DFT results

At the HSE06@PBE level, ZnInAlO4 [Imma, orthorhombic] shows a calculated minimum vertical band gap of 3.528 eV. According to HSE06, AlTaO4 [I-4m2, tetragonal] has a calculated energy band gap of 3.72 eV. At the PBE level, MoAg [Cmmm, orthorhombic] (-1% (100) biaxial strain) shows a density ρ of 10.32 g/cc, an average nearest-neighbor distance of 2.665 Å and a shortest Ag–neighbor distance in the first coordination shell of 2.665 Å. According to LDA, PbGe3SSe3 [Pm, monoclinic] (remark: doubtful: it includes the strain energy of another functional's geometry) has an E_f of -0.29 eV atom⁻¹. At the PBE level, Ta4CN [P31m, trigonal] (remark: doubtful: it includes the strain energy of another functional's geometry) shows an E_f of -0.84 eV atom⁻¹. At the LDA level, InGaAl2N4 [Cm, monoclinic] shows an E_f of -1.26 eV atom⁻¹. As measured, RbBF4 (Pnma) has a formation enthalpy of -1880 kJ/mol. At the PBE level, RbBF4 [Cmcm, orthorhombic] (remark: doubtful: it includes the strain energy of another functional's geometry) shows an E_f of -2.98 eV atom⁻¹. According to WC, GeC2O6 [C222, orthorhombic] has a me* of 0.79 m_e. At the PBE level, Cd4SeTe3 [Cm] (+1.2% biaxial strain in the (100) plane) shows a calculated energy band gap of 0.43 eV. At the PBE level, BaSrAs [Imm2, orthorhombic] shows an electronic DOS in a window of about ±0.2 eV centered on the Fermi energy of 0.468 states/eV per atom. According to PBEsol, H2CdGeO4 [Pm] (+1% biaxial strain in the (001) plane) has an average volume per atom of 9.0 Å³/atom. Measurements on AlN (F-43m) find a smallest direct gap of 5.93 eV (film, spectroscopic ellipsometry). According to GW (G0W0@PBE), zinc-blende AlN has a calculated minimum vertical band gap of 5.588 eV.